CuGa₄MnSe₈ (space group R3m, rhombohedral) | mBEEF | net magnetic moment μ: 0.28 Bohr magnetons per atom
MoNi₇ (space group P6̄m2, hexagonal), (0001) in-plane biaxial strain of +1% | PET-OMat-S (machine-learned potential) | strain energy: 2.715 meV atom⁻¹ | average in-plane stress (σxx + σyy)/2 (tensile > 0): 3.784 GPa
KTlCdSnSe4 (space group I222) | DFT (r2SCAN) | E_f: -0.78 eV atom⁻¹
CBrN (space group I4mm, tetragonal) | HSE06+D3 (remark: without LO-TO splitting) | maximum zone-center phonon frequency (no LO-TO splitting): 2327 1/cm; vs experiment: CBrN (Pmmn): highest zone-centre phonon 2190 cm⁻¹ (polycrystal, 78 K, Raman)
La2CuN3 (space group Immm) | DFT (r2SCAN) | maximum distance from Cu to its first-shell neighbors: 1.984 Å
double perovskite Ba₂CoWO₆ | DFT (r2SCAN) | average DOS within approximately ±0.2 eV of the Fermi level: 0.503 states/eV per atom | electron spin polarization in an energy window around EF: -100 % | Hill shear modulus: 43.44 GPa | Young's modulus (Voigt–Reuss–Hill average): 118.5 GPa | C11: 161.5 GPa | C12: 136.7 GPa
CsBH₂F₂ (space group P4̄m2, tetragonal), Pmm2 site ordering, fraction of unlike pairs = 67% | RPA@r2SCAN | E_f: -1.75 eV atom⁻¹
chalcopyrite CdSnP₂ (space group I4̄2d, tetragonal), (001) in-plane biaxial strain of -1.5% | DFT-PBEsol | mean atomic volume: 24.6 Å³/atom
Ti₂W₃Ni (space group C2, monoclinic), at 6 gigapascals | DFT (r2SCAN) | average DOS within approximately ±0.2 eV of the Fermi level: 0.830 states/eV per atom
Y2GaAl4Si (space group Amm2), -1.5% biaxial strain in the (001) plane | OFR2 | average DOS within approximately ±0.2 eV of the Fermi level: 0.218 states/eV per atom
La2Ir3NiP4 (space group P-4m2), +3.6% shear strain between [110] and [001] | r2SCAN+rVV10 (remark: doubtful: the cells may differ in a second way, such as a distortion that only some of them made, so their differences needn't come from the stated change) | average DOS within approximately ±0.2 eV of the Fermi level: 0.541 states/eV per atom
VPt3 (space group Pmmn), on the lattice of NbPt3 | SOGGA | average DOS within approximately ±0.2 eV of the Fermi level: 0.957 states/eV per atom
Sn₂S₃Se (space group C2/m, monoclinic), (001) in-plane biaxial strain of -1% | r2SCAN+D3(BJ) | calculated direct band gap: 1.083 eV
CdZnSSe (space group P6₃mc, hexagonal), (101̄0) in-plane biaxial strain of +2% | PET-OMAD-S+D3(BJ) (machine-learned potential) | mean atomic volume: 23.2 Å³/atom
VZn₅Ag₂ (space group I4/mmm, tetragonal) | HSEsol | net magnetic moment μ: 0.18 Bohr magnetons per atom
Ti₃MoSi₄ (space group Pm, monoclinic), (001) in-plane biaxial strain of -4.5% | LAK | calculated E_gap: 0.00 eV
orthorhombic BaSi₂ | DFT-PBEsol | mean atomic volume: 28.0 Å³/atom; vs experiment: volume 29.03 Å³/atom (diffraction)
delta-NbNi₃ | DFT (r2SCAN) | lattice parameter a: 4.215 Å | b-axis lattice constant: 5.064 Å | unit-cell parameter c: 4.512 Å | D_calc: 9.277 g cm⁻³ | mean distance to the closest neighbouring atom: 2.503 Å | smallest first-neighbour distance of nickel: 2.492 Å; vs experiment: a = 4.26, b = 5.116, c = 4.565 Å (diffraction, on the paper's own axes)
MgSn₂S₂Se (space group I4mm, tetragonal) | DFT (r2SCAN) | E_f: -0.74 eV atom⁻¹
MgGa (space group C2/m) | DFT (LDA) | average DOS within approximately ±0.2 eV of the Fermi level: 0.376 states/eV per atom | mean carrier speed at the Fermi energy: 10.61 10⁵ m/s
CrB2 (space group R-3m), +2.4% biaxial strain in the (10-10) plane | LAK | average DOS within approximately ±0.2 eV of the Fermi level: 0.371 states/eV per atom
Hf4MnRh3 (space group P4/mmm), +2.4% uniaxial strain along [110], other dimensions held | hybrid DFT (HSE06) (remark: doubtful) | strain energy: 8.066 meV atom⁻¹
Sc₂CoRh₃Sn₂ (space group Fmmm, orthorhombic) | PET-OMat-S (machine-learned potential) | mean atomic volume: 16.5 Å³/atom
Ge₃ZnS₃Se (space group R3m, rhombohedral) | PET-OMat-S (machine-learned potential) (remark: doubtful: it relaxed to a cell whose proportions differ from the given one's by over 8%) | C11: -9.37 GPa | C12: 120.6 GPa | C13: 12.94 GPa | C33: 13.86 GPa | C44: -98.25 GPa